formula & space group & method & result & measured \\
\hline
MoTeSe & P$\bar{3}$m1, #164 & Boltzmann equation in r2SCAN+D4 & off-diagonal share of the lattice thermal conductivity at 300 K from r2SCAN Boltzmann transport 0.00 %; directionally averaged lattice thermal conductivity κ$_L$ at 300 K from the r2SCAN phonon BTE 21.75 W m-1 K-1; mean phonon Γ/ω (r2SCAN+vdW, 300 K) 0.4 %; κ$_{lat}$ along the lowest-conductivity axis (T = 300 K, r2SCAN+rVV10) 1.48 W m-1 K-1; highest-to-lowest directional ratio of lattice thermal conductivity κ$_l$ at 300 K obtained by solving the BTE with r2SCAN force constants 21.50 & - \\
Ca$_3$MgO$_4$ & Cmmm, #65 & Boltzmann equation in r2SCAN & off-diagonal share of the lattice thermal conductivity at 300 K from r2SCAN Boltzmann transport 8.00 %; highest-to-lowest directional ratio of lattice thermal conductivity κ$_l$ at 300 K obtained by solving the BTE with r2SCAN force constants 1.11; minimum principal component of κ$_{ph}$(300 K) from the BTE at the r²SCAN level 6.84 W m-1 K-1; average frequency-normalised phonon broadening at 300 K at the r2SCAN level 3.8 %; orientationally averaged κ$_{lat}$ at 300 K from r2SCAN 7.31 W m-1 K-1 & - \\
ordered Mg$_{0.5}$Zn$_{0.5}$S & P$\bar{4}$m2, #115 & Boltzmann equation in r2SCAN & off-diagonal share of the lattice thermal conductivity at 300 K from r2SCAN Boltzmann transport 0.51 %; highest-to-lowest directional ratio of lattice thermal conductivity κ$_l$ at 300 K obtained by solving the BTE with r2SCAN force constants 1.26; minimum principal component of κ$_{ph}$(300 K) from the BTE at the r²SCAN level 15.10 W m-1 K-1; mean relative phonon linewidth at 300 K (BTE, r2SCAN) 0.96 %; directionally averaged lattice thermal conductivity κ$_L$ at 300 K from the r2SCAN phonon BTE 17.67 W m-1 K-1 & - \\
ScInTe$_3$ & Cmc2$_1$, #36 & Boltzmann equation in r2SCAN+rVV10 & off-diagonal share of the lattice thermal conductivity at 300 K from r2SCAN Boltzmann transport 2.00 %; minimum principal component of κ$_{ph}$(300 K) from the BTE at the r²SCAN level 0.64 W m-1 K-1; mean relative phonon linewidth at 300 K (BTE, r2SCAN) 1.70 %; isotropically averaged lattice contribution to the thermal conductivity at 300 K (vdW-corrected r2SCAN) 2.56 W m-1 K-1 & - \\
RaGa$_4$O$_7$ & Pnma, #62 & Boltzmann equation in r2SCAN & off-diagonal share of the lattice thermal conductivity at 300 K from r2SCAN Boltzmann transport 27.86 %; mean relative phonon linewidth at 300 K (BTE, r2SCAN) 2.71 % & - \\
Cs$_2$SnSe$_3$ & C2/m, #12 & Boltzmann equation in r2SCAN+rVV10 & off-diagonal share of the lattice thermal conductivity at 300 K from r2SCAN Boltzmann transport 30.76 %; highest-to-lowest directional ratio of lattice thermal conductivity κ$_l$ at 300 K obtained by solving the BTE with r2SCAN force constants 2.05; minimum principal component of κ$_{ph}$(300 K) from the BTE at the r²SCAN level 0.23 W m-1 K-1; mean relative phonon linewidth at 300 K (BTE, r2SCAN) 6.52 %; directionally averaged lattice thermal conductivity κ$_L$ at 300 K from the r2SCAN phonon BTE 0.35 W m-1 K-1 & - \\
CaCd$_2$S$_3$ & Imm2, #44 & Boltzmann equation in r2SCAN+rVV10 & off-diagonal share of the lattice thermal conductivity at 300 K from r2SCAN Boltzmann transport 2.67 %; highest-to-lowest directional ratio of lattice thermal conductivity κ$_l$ at 300 K obtained by solving the BTE with r2SCAN force constants 1.91; minimum principal component of κ$_{ph}$(300 K) from the BTE at the r²SCAN level 3.02 W m-1 K-1; mean relative phonon linewidth at 300 K (BTE, r2SCAN) 1.47 %; directionally averaged lattice thermal conductivity κ$_L$ at 300 K from the r2SCAN phonon BTE 4.04 W m-1 K-1 & - \\
ferroelectric LiTaO$_3$ & R3c, #161 & Boltzmann equation in r2SCAN & off-diagonal share of the lattice thermal conductivity at 300 K from r2SCAN Boltzmann transport 6.00 %; highest-to-lowest directional ratio of lattice thermal conductivity κ$_l$ at 300 K obtained by solving the BTE with r2SCAN force constants 1.39; minimum principal component of κ$_{ph}$(300 K) from the BTE at the r²SCAN level 5.93 W m-1 K-1; mean relative phonon linewidth at 300 K (BTE, r2SCAN) 2.60 %; orientationally averaged κ$_{lat}$ at 300 K from r2SCAN 6.7 W m-1 K-1 & thermal conductivity 4.4 W/(m K) (298 K) \\
NiCr$_2$S$_4$ & C2/m, #12 & Boltzmann equation in r2SCAN & off-diagonal share of the lattice thermal conductivity at 300 K from r2SCAN Boltzmann transport 2.66 %; mean relative phonon linewidth at 300 K (BTE, r2SCAN) 1.53 % & - \\
1T-SnSe$_2$ & - & Boltzmann equation in r2SCAN+rVV10 & off-diagonal share of the lattice thermal conductivity at 300 K from r2SCAN Boltzmann transport 1.00 %; highest-to-lowest directional ratio of lattice thermal conductivity κ$_l$ at 300 K obtained by solving the BTE with r2SCAN force constants 6.36; minimum principal component of κ$_{ph}$(300 K) from the BTE at the r²SCAN level 1.53 W m-1 K-1; mean relative phonon linewidth at 300 K (BTE, r2SCAN) 1.50 %; directionally averaged lattice thermal conductivity κ$_L$ at 300 K from the r2SCAN phonon BTE 7.00 W m-1 K-1 & thermal conductivity 0.9 W/(m K) (single crystal, along c, 300 K, laser flash) \\
ordered In$_{0.5}$Ga$_{1.5}$O$_3$ & Cm, #8 & Boltzmann equation in r2SCAN & off-diagonal share of the lattice thermal conductivity at 300 K from r2SCAN Boltzmann transport 2.00 %; highest-to-lowest directional ratio of lattice thermal conductivity κ$_l$ at 300 K obtained by solving the BTE with r2SCAN force constants 1.81; minimum principal component of κ$_{ph}$(300 K) from the BTE at the r²SCAN level 8.32 W m-1 K-1; mean relative phonon linewidth at 300 K (BTE, r2SCAN) 1.60 %; directionally averaged lattice thermal conductivity κ$_L$ at 300 K from the r2SCAN phonon BTE 11.29 W m-1 K-1; isotropically averaged lattice contribution to the thermal conductivity for a crystallite size of 20 nm at 300 K (DFT, r2SCAN) 4.17 W m-1 K-1 & - \\
NaGeIO$_6$ & P312, #149 & Boltzmann equation in r2SCAN & off-diagonal share of the lattice thermal conductivity at 300 K from r2SCAN Boltzmann transport 1.61 %; highest-to-lowest directional ratio of lattice thermal conductivity κ$_l$ at 300 K obtained by solving the BTE with r2SCAN force constants 9.22; minimum principal component of κ$_{ph}$(300 K) from the BTE at the r²SCAN level 1.72 W m-1 K-1; mean relative phonon linewidth at 300 K (BTE, r2SCAN) 1.44 %; directionally averaged lattice thermal conductivity κ$_L$ at 300 K from the r2SCAN phonon BTE 11.12 W m-1 K-1; isotropically averaged lattice contribution to the thermal conductivity for a crystallite size of 20 nm at 300 K (DFT, r2SCAN) 4.11 W m-1 K-1 & - \\